First-principles data

According to HSE06, Pb₂Si₃C₃ [Pm] (remark: without LO-TO splitting) has an ω_max(Γ) of 978 cm^-1.
According to HSE06, YAu₅ [P6/mmm] has a density of electronic states g(E) within roughly 0.2 eV on either side of the Fermi level of 0.368 states/eV per atom, a G_VRH of 27.77 GPa, a VRH Young's modulus of 77.50 GPa, a C11 of 174.1 GPa, a C12 of 102.7 GPa and a C13 of 92.44 GPa.
According to r²SCAN, AgMn2TlTe4 [I-42m] has an atomic volume of 33.2 Å³/atom.
At the LDA level, ScCo₂Pb [Fm-3m] shows a heat of formation of -0.20 eV per atom.
At the r²SCAN level, Hf₂TaNi [P4/mmm] shows a heat of formation of -0.16 eV per atom.
At the HSEsol level, ScCuSi [P-62m] (on the lattice of ScRuSi) shows a density of electronic states g(E) within roughly 0.2 eV on either side of the Fermi level of 0.366 states/eV per atom.
At the PBEsol+U level, LuGdO₄ [Cm] shows a max. atomic spin moment ms of 6.848 μ_B.
According to LDA, ordered In₀.₂₅Ga₀.₇₅P₀.₇₅As₀.₂₅ [Cm] has an atomic volume of 21.7 Å³/atom.
At the HSE06 level, Mo₂IrSi₃ [P4/mmm] (+3% biaxial strain in the (110) plane, other dimensions held) shows a density of electronic states g(E) within roughly 0.2 eV on either side of the Fermi level of 0.551 states/eV per atom, an elastic strain energy of 36.94 meV atom⁻¹ and an average in-plane stress (tensile positive) of 13.72 GPa.
At the r²SCAN level, ordered Sr₀.₅Ca₀.₅IrFeSi₂ [C222] (on the lattice of SrCaIr2Fe2Ge4) shows a mean nearest-neighbour distance of 2.529 Å and a mean first-shell distance at the Si site of 2.426 Å.
According to HSE06, KRbMg₃GeP₄ [P2] (remark: without LO-TO splitting) has an ω_max(Γ) of 380 cm^-1.
At the r²SCAN+rVV10 level, CsPbBr3 [R-3c] shows an atomic volume of 39.7 Å³/atom. In the lab, CsPbBr3 (Pnma) shows a volume of 39.66 Å³/atom (293 K, diffraction).
According to GFN1-xTB (tight binding), W7Ag [C2/m] has an atomic volume of 17.3 Å³/atom.
At the r²SCAN level, TiN [P6₃/mmc] shows an electrical resistivity at 300 K of 17.2 μΩ·cm. When TiN (Fm-3m) is measured, the resistivity is 22 μΩ cm (298 K).
According to MACE-MPA-0 (machine-learned potential), Bi₂O₂Te [I4/mmm] (+0.8% biaxial strain in the (110) plane) has an atomic volume of 20.8 Å³/atom.
According to optB88-vdW, Na₂TiCrS₄ [P2/m] has a spin polarization ratio near the Fermi energy of 77.57 % and a max. atomic spin moment ms of 3.067 μ_B.